Calculated properties

crystal  space group  case  functional  remark  result  lab value
orthorhombic Cu₆BiSbSe₈  Amm2, #38  under biaxial strain of +1.2% in the (001) plane  PBEsol  -  volume per atom 22.8 Å³/atom  -
orthorhombic WMoRu₅Ag  Amm2, #38  (001) plane strained biaxially by +2.4%, remaining dimensions unchanged  PBEsol  doubtful: the average over energy may be far from the value at the Fermi level itself, and can even change the other way  near-Fermi-level density of states (DOS, window half-width ≈ 0.2 eV) 0.841 states/eV per atom  -
orthorhombic In₂Al₂PAs₃  Cmmm, #65  at 4 gigapascals  HSE06  -  near-Fermi-level density of states (DOS, window half-width ≈ 0.2 eV) 0.363 states/eV per atom  -
ZrGe2  P6222  -  r2SCAN+SOC  -  volume per atom 18.1 Å³/atom  ZrGe2 (Cmcm): volume = 17.78 Å³/atom (diffraction)
monoclinic Ba₄Zn₂PNAs₂  Pm, #6  under biaxial strain of -1% in the (001) plane  evGW0@PBEsol  -  calculated direct band gap 1.089 eV  -
hexagonal MgCdZnSe₃  P6₃mc, #186  -  SCAN+rVV10  -  electron effective mass 0.13 m₀  -
orthorhombic Cr₃AlB₄  Pmmm, #47  -  PET-OMat-S (machine-learned potential)  -  volume per atom 8.7 Å³/atom  volume = 8.83 Å³/atom (diffraction)
rhombohedral FeMn₃Ni₃  R3m, #160  in the FePt₃Ni₃ lattice  BEEF-vdW  -  magnetization M 1.98 μ_B/atom  -
MnAs2O6  P-31m  on the lattice of MnSb2O6  PBEsol  -  magnetization M 0.55 μ_B/atom  -
tetragonal Nb₅Cu  P4/mmm, #123  -  SevenNet-l3i5 (machine-learned potential)  -  C44 27.03 GPa; isotropic Poisson ratio (VRH) 0.413; vL (polycrystal) 5.029 km s⁻¹; vt (polycrystal) 1.934 km s⁻¹; ΘD (elastic) 252.2 K  -
monoclinic silicon tetrahydride  C2/c, #15  at 6 gigapascals  r2SCAN0  -  calculated direct band gap 7.530 eV; median optical transition energy 10.59 eV  -
K2RbAsF6  Fm-3m  -  GW (G0W0 from PBEsol)  -  calculated electronic band gap 5.92 eV  -
tetragonal Hf₃Si₂  P4/mbm, #127  -  r2SCAN  -  volume per atom 17.9 Å³/atom  -
Li2BaSiO4  I-42m  -2% biaxial strain in the (100) plane  r2SCAN  -  c lattice constant 6.888 Å; ρ 4.186 g/cm^3; mean NN distance 1.863 Å; shortest bond length from Li to its first coordination sphere 2.037 Å; longest Li–neighbour distance in the first coordination sphere 2.142 Å; strain perpendicular to the (100) plane 1.977 %  -
rhombohedral Ti₃MoCu₃  R3m, #160  -  PBEsol  -  volume per atom 14.3 Å³/atom  -
rhombohedral CsLiInBi  R3m, #160  -  r2SCAN  -  mh* (harmonic average over directions) 0.318 m₀; isotropic shear modulus μ (Hill approximation) 10.17 GPa; polycrystalline Young's modulus (Hill) 25.50 GPa; C11 33.34 GPa; C12 11.97 GPa  -
V2ReS6  Cm  +1.5% uniaxial strain along [010]  r2SCAN+rVV10  -  calculated electronic band gap 0.00 eV  -
cubic double perovskite Ba₂UZnO₆  -  (001) plane strained biaxially by +4.5%, remaining dimensions unchanged  HISS  -  calculated electronic band gap 4.47 eV  -
tetragonal carbon diselenide  P4₂/mnm, #136  at 0.5 gigapascals  PBEsol+D3(BJ)  -  B0 18 GPa  -
orthorhombic MnFeZn₄  Immm, #71  -  HSE06  -  formation energy from the elements -0.01 eV atom⁻¹  -
La6GeTe3S2  C2/m  +2.4% uniaxial strain along [010], other dimensions held  HSE12s+SOC  -  calculated electronic band gap 0.00 eV  -
tetragonal Sr₆AgIn  I4/mmm, #139  +0.75% uniaxial strain parallel to [110]  PBEsol  -  near-Fermi-level density of states (DOS, window half-width ≈ 0.2 eV) 0.943 states/eV per atom; energy difference ΔE with respect to the unstrained lattice 0.105 meV atom⁻¹; uniaxial stress (tension positive) 0.190 GPa  -
rhombohedral SrZrSb₂  R3̄m, #166  -  HSE06  -  near-Fermi-level density of states (DOS, window half-width ≈ 0.2 eV) 0.149 states/eV per atom  -
Ba3SrNi4O8  Imm2  -1% uniaxial strain along [001]  PBEsol  doubtful  mh* (harmonic average over directions) 1.187 m₀  -